Calculated properties

Experiment gives CuAs2O4 (P42/mbc) a = 8.57 Å (trippkeite, X-ray powder diffraction).
Q: What does r²SCAN+rVV10 give for CuAs2O4 (P42/mbc)?
A: The lattice parameter a is 8.548 angstrom and the unit-cell edge length c is 5.526 angstrom.

In the lab, Ti3SiC2 (P63/mmc) shows a bulk modulus of 185.6 GPa (polycrystal, 298 K, resonant ultrasound spectroscopy).
Task: estimate the LAK result for Ti3SiC2 (P6_3/mmc).
Answer: bulk modulus B_0 196 GPa

Q: What does rev-vdW-DF2 give for K2Mn(SO4)2·2H2O (P-1)?
A: The lattice parameter a is 6.520 angstrom, the cell length b is 7.306 angstrom, the unit-cell edge length c is 10.728 angstrom, the unit-cell parameter α is 72.67 degrees, the unit-cell angle β is 74.22 degrees and the γ is 70.04 degrees.

Experiment gives CdGa2S4 (I-4) a = 5.577, c = 10.08 Å (thiogallate).
Task: estimate the HSE06 hybrid DFT result for defect chalcopyrite CdGa2S4 (I-4).
Answer: lattice parameter a 5.611 angstrom and unit-cell edge length c 10.282 angstrom

Measurements on CdTe (F-43m) find a zone-centre TO phonon of 140 cm⁻¹ (cubic).
Task: estimate the SCAN result for zinc-blende CdTe (F-43m).
Answer: long-wavelength transverse optical (TO) phonon frequency 136 cm-1

Task: estimate the evGW0 result for Cs2Hg3I8 (Cm) (based on the r²SCAN-rVV10 crystal structure).
Answer: calculated smallest direct gap 3.53 eV

Experiment gives CaC2 (I4/mmm) a = 3.89, c = 6.38 Å.
Q: What does B3LYP give for CaC2 (I4/mmm)?
A: The lattice parameter a is 3.932 angstrom and the unit-cell edge length c is 6.400 angstrom.

When Co2TiSn (Fm-3m) is measured, the ordered moment is 1.03 μB (for Co, Moment per Co).
Task: estimate the HSE06 hybrid DFT result for L21 Co2TiSn.
Answer: Co spin magnetic moment m_s 1.56 μB and Ti spin magnetic moment m_s 0.61 μB

Q: What does optB88-vdW give for MgZn2-type HfMn2?
A: The net spin moment is 0.4 μ_B/atom.

In experiments on BaWO4 (I41/a), the formation enthalpy is -402 kcal/mol (298 K).
Task: estimate the PBE+D3 result for tetragonal BaWO4.
Answer: formation energy from the elements -2.7 eV/atom

As measured, Y5Si3 (P63/mcm) has a = 8.403, c = 6.303 Å.
Task: estimate the HSEsol result for Mn5Si3-type Y5Si3.
Answer: lattice parameter a 8.383 angstrom and unit-cell edge length c 6.317 angstrom

Experimentally, BaHgSe2 (Pmc21) has a band gap of 1.56 eV (optical diffuse reflectance spectroscopy).
Task: estimate the DD-r²SCANH with spin-orbit coupling result for BaHgSe2 (Pmc2_1) (based on the r²SCAN-rVV10 crystal structure).
Answer: calculated smallest direct gap 1.78 eV

When Tm (P63/mmc) is measured, the longitudinal speed of sound is 3.02 km/s, the transverse speed of sound is 1.77 km/s and the Debye temperature is 200 K.
Task: estimate the DFT-LDA result for hcp Tm (P63/mmc).
Answer: compressional wave velocity v_p 3.00 km s⁻¹, transverse sound velocity v_t 1.77 km s⁻¹ and characteristic Debye temperature Θ 194 K

Task: estimate the rVV10 result for RbPb2Cl5 (P2_1/c).
Answer: V/N 28 A^3/atom

In the lab, CaTaO2N (perovskite, Pnma) shows an optical gap of 2.4 eV (powder, from absorption onset wavelength, diffuse reflectance).
Q: What does HSE06 hybrid DFT give for CaTaO2N (Pmc21)?
A: The calculated smallest direct gap is 2.82 eV.

Task: estimate the rev-vdW-DF2 result for K3B6O10Cl (R3m).
Answer: formation energy from the elements -2.5 eV/atom

Measurements on YB4 (P4/mbm) find a volume of 10.16 Å³/atom (diffraction).
Task: estimate the BLYP result for YB4 (P4/mbm).
Answer: V/N 10 A^3/atom

Q: What does r²SCAN with independent particles and r²SCAN's gap give for rutile ZnF2 (P42/mnm) (on the r2SCAN structure)?
A: The ion-clamped dielectric constant is 2.42.

As measured, La2O2(SO4) (C2/c) has a = 14.349, b = 4.285, c = 8.386 Å (powder, neutron and X-ray diffraction, on the paper's own axes).
Q: What does DFT (PBEsol) give for La2O2(SO4) (C2/c)?
A: The lattice parameter a is 14.319 angstrom, the cell length b is 4.257 angstrom, the unit-cell edge length c is 8.323 angstrom and the unit-cell angle β is 107.01 degrees.

Measurements on Fe3Al (Fm-3m) find a formation enthalpy of -78 kJ/mol (assessed experimental data).
Task: estimate the revTPSS result for D03 Fe3Al.
Answer: formation energy from the elements -0.2 eV/atom

Measurements on K2ReH9 (P-62m) find a = 9.607, c = 5.508 Å (diffraction).
Q: What does vdW-DF-cx give for K2ReH9 (P-62m)?
A: The lattice parameter a is 9.468 angstrom and the unit-cell edge length c is 5.506 angstrom.

Measurements on Zn2Mo3O8 (P63mc) find a band gap of 1.75 eV (polar hexagonal A2Mo3O8 (kamiokite type), single crystal, optical transmittance).
Task: estimate the PBEsol with its own U and V result for Zn2Mo3O8 (P6_3mc) (structure optimized with r2SCAN+U).
Answer: calculated band gap 2.9 eV

In the lab, SnF4 (I4/mmm) shows a = 4.05, c = 7.93 Å (tetragonal).
Q: What does r2SCAN meta-GGA give for SnF4 (I4/mmm)?
A: The lattice parameter a is 4.073 angstrom and the unit-cell edge length c is 7.849 angstrom.

When CdCl2 (R-3m) is measured, a = 3.854, c = 17.46 Å (hexagonal).
Task: estimate the rev-vdW-DF2 result for CdCl2 (R-3m).
Answer: lattice parameter a 3.852 angstrom and unit-cell edge length c 17.533 angstrom

Experimentally, LiCdP (F-43m) has a = 6.089 Å (powder X-ray diffraction).
Q: What does optB88-vdW give for Nowotny–Juza LiCdP?
A: The lattice parameter a is 6.114 angstrom.

Q: What does DFT (PBE) give for Tl2Hg3S4 (C2/c) (remark: it relaxed far from the starting structure)?
A: The formation energy from the elements is -0.2 eV/atom.

As measured, BiB3O6 (C2) has a bulk modulus of 38 GPa (high-pressure powder XRD).
Task: estimate the r2SCAN meta-GGA result for alpha-BiB3O6 (C2).
Answer: bulk modulus B_0 52 GPa

Q: What does DFT (PBE) give for C14 TiMn2?
A: The Ti spin magnetic moment m_s is 0.00 μB and the Mn spin magnetic moment m_s is 0.00 μB.

Experiment gives Mo3Si (Pm-3n) a volume of 14.58 Å³/atom (diffraction).
Q: What does B3LYP give for A15 Mo3Si (Pm-3n)?
A: The V/N is 15 A^3/atom.

When ReB2 (P63/mmc) is measured, the volume is 9.08 Å³/atom (diffraction).
Task: estimate the PBEsol, at 300 K with vibrations, on the crystal relaxed again in that result for hexagonal ReB2 (P6_3/mmc).
Answer: V/N 9 A^3/atom

In experiments on NiFe2O4 (Fd-3m), the bulk modulus is 187.7 GPa (polycrystal, 298 K, adiabatic).
Q: What does r2SCAN meta-GGA give for inverse spinel NiFe2O4 (Imma)?
A: The bulk modulus B_0 is 199 GPa.

Experiment gives AuTeI (P21/c) a volume of 32.36 Å³/atom (diffraction).
Q: What does rev-vdW-DF2 give for AuTeI (P21/c)?
A: The V/N is 33 A^3/atom.